First-principles data

With PBEsol, we obtain for MoSi2-type PdZr2 in I4/mmm, tetragonal an electrical resistivity at 300 K of 20 μΩ·cm.
Calculations on Ni5SbTe2 in I4/mmm, tetragonal (at p = 4 GPa) with rVV10 yield an average DOS within approximately ±0.2 eV of the Fermi level of 0.766 states/eV per atom.
Calculations on PtNi in R-3m (-1% biaxial strain in the (11-20) plane) with r2SCAN+rVV10 yield a mean atomic volume of 13 Å3/atom.
With PBEsol, we obtain for CsRbSe in F-43m, cubic an electron effective mass m* of 0.32 m_e.
Calculations on AlAuSe2 in I-42d, tetragonal with r2SCAN+D3(BJ) yield a harmonic average of the effective mass of holes over crystal directions of 0.286 m_e.
In the lab, unstrained BaBiO3 (monoclinic distorted perovskite, C2/m) shows a highest zone-centre phonon of 570 cm⁻¹ (Raman scattering). With PBEsol, we obtain for rhombohedral BaBiO3 in R-3 (+1.5% biaxial strain in the (11-20) plane) (remark: doubtful: the cells may differ in a second way, such as a distortion that only some of them made, so their differences needn't come from the stated change; without LO-TO splitting) a top zone-centre optical mode of 473 1/cm.
Calculations on Al2BiGa2P3 in P3m1, trigonal with HSE06 yield an average DOS within approximately ±0.2 eV of the Fermi level of 0.077 states/eV per atom, an arithmetic mean of the Voigt and Reuss shear moduli of 38.19 GPa, a Hill-averaged Young's modulus of 97.56 GPa, an elastic stiffness constant C11 of 126.1 GPa, an elastic stiffness constant C12 of 53.00 GPa and an elastic stiffness constant C13 of 36.07 GPa.
Calculations on Cl6Hg2Mg in C2/m, monoclinic with rVV10 yield an E_form of -1.1 eV per atom.
Calculations on AlNbO4 in I41md with SOGGA yield an electron effective mass m* of 1.59 m_e.
Calculations on AlCd2LiSe4 in I-4, tetragonal (at p = 4 GPa) with r2SCAN yield a volume strain εV of -7.174 %.
With PBEsol, we obtain for Ba2ZrSnN4 in I-4 an E_form of -0.8 eV per atom.
With PET-OMAD-S (machine-learned potential), we obtain for Mg3O5Zn2 in R-3m, rhombohedral (remark: without LO-TO splitting) a top zone-centre optical mode of 651 1/cm.
With r2SCAN, we obtain for ilmenite-type CaO3Sn (-2% biaxial strain parallel to (0001)) (remark: without LO-TO splitting) a top zone-centre optical mode of 644 1/cm.
With r2SCAN, we obtain for AlNb5 in Cmmm (at 7.5 GPa) a cell length a of 4.432 Å, a cell length b of 13.53 Å, a c-axis lattice parameter of 3.388 Å, a ρ of 8.035 g/cm^3, a nearest-neighbor distance averaged over all atoms of 2.770 Å and a ⟨dNN⟩ (Al site, 8-fold coordination) of 2.820 Å.
With PBEsol, we obtain for TaW3Mo4 in Pmm2 (remark: without LO-TO splitting) a top zone-centre optical mode of 279 1/cm.
With OFR2, we obtain for Lu2Rh2Sb in Immm, orthorhombic a mean atomic volume of 20 Å3/atom.